Simulation summary

sellaite (F2Mg), point defect Bi_Mg, 1 in 8 / DFT (PBEsol) (remark: doubtful: differences from other cells or methods may come from unequal k-meshes, smearings or other settings) / largest on-site spin moment: 0.197 μB
trigonal Ag2Cr2Se6Ti (P-31m) / DFT (r2SCAN) / largest on-site spin moment: 3.081 μB
Cs2UBr6 (Fm-3m) / PBEsol+U (remark: doubtful: the cells may be in different spin or electronic states, so their differences needn't come from the stated change) / largest on-site spin moment: 1.988 μB
tetragonal F2Ra2Te (I4/mmm), point defect As_Te, 1 in 5 / DFT (PBEsol) (remark: doubtful: differences from other cells or methods may come from unequal k-meshes, smearings or other settings) / largest on-site spin moment: 0.272 μB
monoclinic CuInMg2Se4 (Cm), point defect Sn_In, 1 in 6 / HSEsol / largest on-site spin moment: 0.113 μB
beta-O2Se, point defect Nb_Se (site 1 of 2), 1 in 8 / r2SCAN+rVV10 (remark: doubtful) / largest on-site spin moment: 0.430 μB
cubic AuBa2Sb (Fm-3m), neutral point defect Au_Sb, 32-atom cell / hybrid DFT (HSE06) / largest on-site spin moment: 0.017 μB
BiGdPd, (110) slab, about 12 Å thick, with Y for the outermost Gd / DFT (r2SCAN) / largest on-site spin moment: 7.050 μB
monoclinic Br6Ca2Mn (C2/m) / r2SCAN+rVV10 / largest on-site spin moment: 4.623 μB
defect chalcopyrite Ga2MnSe4 / LAK / largest on-site spin moment: 4.387 μB; vs lab value: ordered moment 4.8 μB (for Mn, neutron powder diffraction at 4.2 and 3 K)
orthorhombic Br2Cl2Li2Mn (Pmm2) / r2SCAN+SOC / largest on-site spin moment: 4.523 μB / maximum absolute site-resolved orbital moment m_orb: 0.005 μB
orthorhombic CsF4Fe (Pbcm) / LDA+U (remark: not the ground state) / largest on-site spin moment: 4.335 μB